compound  symmetry  system  method  remark  result  expt.
tetragonal intermetallic TiVCu  P4/nmm, #129  (102) slab  DFT-r2SCAN  -  work function φ 3.88 eV  -
orthorhombic CdAsP  Pna2_1, #33  -  TASK  -  excess of the minimum direct energy gap over Eg (DFT, TASK functional) 0.06 eV  -
SrCu2GeSe4  Ama2  -  phonons at Γ and the response to a field (r2SCAN)  -  static relative permittivity supplied to AMSET 12.2; effective polar-mode energy Epo 20 meV  -
half-Heusler ZrNiSn  F-43m, #216  (331) slab, NM calculation  DFT-r2SCAN  may be polar  specific surface energy 2.08 J m-2  -
orthorhombic intermetallic Ti6CrCo5  Cmmm, #65  -  DFT-r2SCAN  -  formation energy per atom -0.32 eV atom⁻¹  -
cubic BaSnO3  Pm-3m, #221  -  r2SCAN+rVV10  -  magnetic moment 0.00 μB/atom  -
orthorhombic intermetallic SrMg2Zn4  Immm, #71  -  DFT-r2SCAN  -  Ep,mid/Ep,max of the three principal plasma energies 0.93; α_sol (flat surface) 24 %; daylight transmittance at a film thickness of 200 nm 0.00 %; plasmonic figure of merit −ε′/ε″ at 555 nm 1.09; optical reflectivity at a wavelength of 555 nm 73 %; polarization-dependent reflectance difference (555 nm) 9 points  -
monoclinic CuZnGaTe3 (copper zinc gallium telluride)  Cm, #8  (010) slab  DFT-r2SCAN  -  E_vac − E_VBM 4.95 eV  -
orthorhombic CeV2O5 (cerium vanadium oxide)  Pbam, #55  -  DFT-r2SCAN  -  theoretical density 5.64 g cm⁻³; signed distance to the hull of all other phases (positive above) -10 meV/atom; cohesive energy Ec 6.51 eV atom⁻¹  -
A15 Ti3Hg  -  -  DFT-r2SCAN  -  cell volume per atom 17.3 Å³/atom  volume 17.44 Å³/atom (diffraction)
hexagonal intermetallic Gd6RuBi2  P-62m, #189  (10-10) slab  DFT-r2SCAN  -  specific surface energy 0.80 J m-2  -
Fe8Co  I4/mmm  (001) surface  DFT-r2SCAN  -  work function φ 3.75 eV  -